Calculated properties

At the PET-OMAD, Reuss's bound at 300 K, on a structure that the potential relaxed and DFT didn't level, α-germanium telluride (space group R3m) shows a K_0 of 37 GPa. As measured, it has a bulk modulus of 36.7 GPa (resonant ultrasound spectroscopy at room temperature).